Simulation summary

r²SCAN+rVV10 gives ScSbSe2Te in R3m a lowest Γ-point phonon frequency excluding acoustic modes (imaginary reported as negative) of 48.22 cm-1.

PBEsol gives a two-dimensional structure of MoS2 (molybdenum disulfide) (keeping the TaS2 lattice) an ionization potential of 5.71 eV.

PBEsol predicts that beta-LaSc3B4O12 in R32 has a V/N of 11.1 Å³/atom. When LaSc3B4O12 (Cc) is measured, the volume is 11.10 Å³/atom (diffraction).

r2SCAN gives NaPb3 in P4/mmm (-2.25% (110) biaxial strain, out-of-plane dimension fixed) a calculated band gap of 0.00 eV. Measurements on unstrained NaPb3 (cubic, Pm-3m) find a band gap of 0 eV (a metal, no gap).

PBEsol predicts that Cd4S2SeTe in Cm (-2% biaxial strain in the (001) plane) has a CBM effective mass of 0.07 m_e.

GFN1-xTB (tight binding) gives Ga3SbN4 in P3m1 (remark: without LO-TO splitting) a highest phonon wavenumber at q = 0 (without LO–TO splitting) of 564 cm-1.

PBEsol gives GeOSe in P4/nmm a ρ_calc of 4.927 g/cm³, an average nearest-neighbor distance of 2.257 Å, a lattice parameter a of 3.565 Å, a c-axis length of 8.888 Å and a mean bond length between the Ge site and its 4 nearest neighbours of 2.069 Å.

SevenNet-l3i5 (machine-learned potential) predicts that cubic BaTiO3 in Pm-3m (remark: without LO-TO splitting) has a highest phonon wavenumber at q = 0 (without LO–TO splitting) of 455 cm-1. Measurements on BaTiO3 (tetragonal perovskite, P4mm) find a highest zone-centre phonon of 520 cm⁻¹ (powder, 300 K, Raman spectroscopy).

PBEsol predicts that SnMoO5 in Pm (remark: doubtful) has a CBM effective mass of 0.76 m_e.

r²SCAN+D3(BJ) gives Al2B2N3P in P3m1 a lattice parameter a of 2.656 Å, a c-axis length of 15.14 Å, a ρ_calc of 2.667 g/cm³ and an average nearest-neighbor distance of 1.855 Å.

LDA gives VWGe2Si2 in P4/mmm (+2% isotropic strain within the (001) plane) a near-Fermi-level density of states (DOS, window half-width ≈ 0.2 eV) of 0.361 states/eV per atom.

r²SCAN+D4 predicts that K2BaSi4 in Ima2 has an E_f of -0.22 eV per atom.

r2SCAN gives InScO3 in R-3c a ρ_calc of 5.601 g/cm³, an average nearest-neighbor distance of 2.052 Å, a lattice parameter a of 5.509 Å, a c-axis length of 14.06 Å and a mean bond length between the Sc site and its 6 nearest neighbours of 2.101 Å.

r2SCAN gives TiIr2NbO8 in Cmmm (pressure: 4 GPa) a near-Fermi-level density of states (DOS, window half-width ≈ 0.4 eV) of 0.271 states/eV per atom.

PBEsol predicts that Ta2O5 (tantalum pentoxide) in Cm has a V/N of 12.5 Å³/atom. Experimentally, Ta2O5 (Pmmm) has a volume of 12.73 Å³/atom (diffraction).

PET-MAD-S 1.6+D3(BJ) (machine-learned potential) gives Al4GaN5 in R3m a lowest Γ-point phonon frequency excluding acoustic modes (imaginary reported as negative) of 116.0 cm-1.